{"formula": "GdAlO3 perovskite", "xc": "r2SCAN shifted to the HSE06 gap", "refractive index at long wavelengths": 1.92, "electronic permittivity": 3.70, "refractive index at 589 nm": 1.94, "birefringence at long wavelengths": 0.023, "birefringence at 589 nm": 0.024, "Abbe number": 65}
{"formula": "monoclinic Na2TlAg3Cl6", "sg": "C2/m", "xc": "r2SCAN+rVV10 shifted to the HSE06 gap", "refractive index at long wavelengths": 1.95, "electronic permittivity": 3.81, "refractive index at 589 nm": 2.01, "birefringence at long wavelengths": 0.030, "birefringence at 589 nm": 0.035, "Abbe number": 23}
{"formula": "orthorhombic SrO3", "sg": "Aea2", "xc": "r2SCAN shifted to the HSE06 gap", "refractive index at long wavelengths": 1.68, "electronic permittivity": 2.81, "refractive index at 589 nm": 1.70, "birefringence at long wavelengths": 0.074, "birefringence at 589 nm": 0.079, "Abbe number": 51}
{"formula": "hexagonal WSe2", "sg": "P-6m2", "observed": "WSe2 (P63/mmc): refractive index 4.5 (at 589 nm, only one index listed); WSe2 (layered, uniaxial, P63/mmc): size of the birefringence 1.34 (at 1550 nm, optically negative, spectroscopic ellipsometry)", "xc": "r2SCAN+rVV10 shifted to the HSE06 gap", "refractive index at long wavelengths": 3.42, "electronic permittivity": 11.7, "refractive index at 589 nm": 4.19, "birefringence at long wavelengths": 0.683, "birefringence at 589 nm": 1.428, "onset of direct absorption at 1 per μm [eV]": 1.99}
{"formula": "triclinic C10H22CoN4O16P4", "sg": "P-1", "xc": "r2SCAN+U+rVV10 shifted to the HSE06 gap", "refractive index at long wavelengths": 1.65, "electronic permittivity": 2.72, "refractive index at 589 nm": 1.67, "birefringence at long wavelengths": 0.135, "birefringence at 589 nm": 0.143, "Abbe number": 52}
{"formula": "tetragonal In2PuO6", "sg": "P4_2/mnm", "xc": "r2SCAN shifted to the HSE06 gap", "refractive index at long wavelengths": 2.21, "electronic permittivity": 4.87, "refractive index at 589 nm": 2.34, "birefringence at long wavelengths": 0.166, "birefringence at 589 nm": 0.213, "onset of direct absorption at 1 per μm [eV]": 2.56}
{"formula": "trigonal RbLiSiF6", "sg": "P312", "xc": "r2SCAN shifted to the HSE06 gap", "refractive index at long wavelengths": 1.35, "electronic permittivity": 1.81, "refractive index at 589 nm": 1.35, "birefringence at long wavelengths": 0.004, "birefringence at 589 nm": 0.004, "Abbe number": 140}
{"formula": "monoclinic Ac5Ru2O12", "sg": "C2/m", "xc": "r2SCAN shifted to the HSE06 gap", "refractive index at long wavelengths": 2.30, "electronic permittivity": 5.31, "refractive index at 589 nm": 1.98, "birefringence at long wavelengths": 0.436, "birefringence at 589 nm": 1.613, "onset of direct absorption at 1 per μm [eV]": 1.77}
{"formula": "SrTi(PO4)2", "sg": "C2/m", "xc": "r2SCAN shifted to the HSE06 gap", "refractive index at long wavelengths": 1.79, "electronic permittivity": 3.19, "refractive index at 589 nm": 1.82, "birefringence at long wavelengths": 0.062, "birefringence at 589 nm": 0.071, "Abbe number": 28}
{"formula": "rhombohedral K3Sc3HfSe8", "sg": "R-3m", "xc": "r2SCAN+rVV10 shifted to the HSE06 gap", "refractive index at long wavelengths": 2.47, "electronic permittivity": 6.08, "refractive index at 589 nm": 2.75, "birefringence at long wavelengths": 0.251, "birefringence at 589 nm": 0.442, "onset of direct absorption at 1 per μm [eV]": 2.73}
{"formula": "C2H6ClN5", "sg": "P212121", "xc": "r2SCAN+rVV10 shifted to the HSE06 gap", "refractive index at long wavelengths": 1.65, "electronic permittivity": 2.71, "refractive index at 589 nm": 1.67, "birefringence at long wavelengths": 0.045, "birefringence at 589 nm": 0.047, "Abbe number": 43}
{"formula": "monoclinic Rb3Dy2HoS6", "sg": "C2/m", "xc": "r2SCAN+rVV10 shifted to the HSE06 gap", "refractive index at long wavelengths": 2.15, "electronic permittivity": 4.63, "refractive index at 589 nm": 2.25, "birefringence at long wavelengths": 0.085, "birefringence at 589 nm": 0.107, "Abbe number": 16}